According to r2SCAN+U, BeCoAlO4 (Pnma) has a mean atomic volume of 8.1 Å3/atom.
According to r²SCAN, Hf₃AlN₅ (Pm) has a ΔH_f of -1.78 eV atom⁻¹.
At the r²SCAN level, Fe₇Nb₂Hf₄ (R-3m) shows a calculated band gap E_g of 0.00 eV.
According to r²SCAN, a (101) slab of MnWB (Fmmm) has an E_surf of 2.75 J/m^2.
At the r2SCAN+U level, Mn₂K₂O₃ (P2₁/c) shows a highest magnetic moment on any atom of 3.91 μ_B, a magnetization of 0.00 T and a magnetic energy difference ΔE = E_other − E_FM (lowest-energy other order) of -98 meV per magnetic atom.
According to r²SCAN, Be₁₁CN₆ (R3) has a shear modulus of 201 GPa and a Young's modulus of 461 GPa.
According to r2SCAN+rVV10, Cd2AlSbSe2 (R3m) has a mean atomic volume of 28.6 Å3/atom.
According to r2SCAN+DMFT at 600 K with a fixed double counting, VPdSe₄ (P6₃/mmc) (double counting: fixed, bands: r2scan, kelvin: 600) has a proportion of states on the magnetic ions at the poorer edge of the DMFT band gap, defined as 0 if the gap is absent or set by a broad band of 0.00 %.
At the r²SCAN level, SnZnBaSe₄ (Ama2) shows a ΔH_f of -1.15 eV atom⁻¹.
According to r²SCAN, a (0001) slab of Bi₂In₃Li₃ (R-3m) (remark: perhaps lowered by a distortion) has an E_surf of 0.39 J/m^2.
According to r²SCAN, La2MgMn2P2N2 (I4/mmm) has a magnetic moment of 0.00 μB per atom.
According to r2SCANh, AlGaO₃ (R3c) has a calculated minimum direct band gap of 5.94 eV, a ρ of 5.37 g cm⁻³ and an energy relative to competing phases of 15 meV/atom. As measured, AlGaO3 (alloy, R-3c) has a band gap of 6.45 eV (film, XPS energy-loss onset).
At the r2SCAN+U level, VO (Cmcm) shows a magnetic moment of 0.00 μB per atom.
According to r²SCAN, CrVPO₄N (C2) has a ΔH_f of -2.04 eV atom⁻¹.
According to r2SCAN+rVV10, MgTe (Fm-3m) has a mean atomic volume of 26.0 Å3/atom. In experiments on MgTe (P63mc), the volume is 33.00 Å³/atom (diffraction).
At the r2SCAN+rVV10 level, CrZn3P4 (P21/c) shows a mean atomic volume of 17.1 Å3/atom.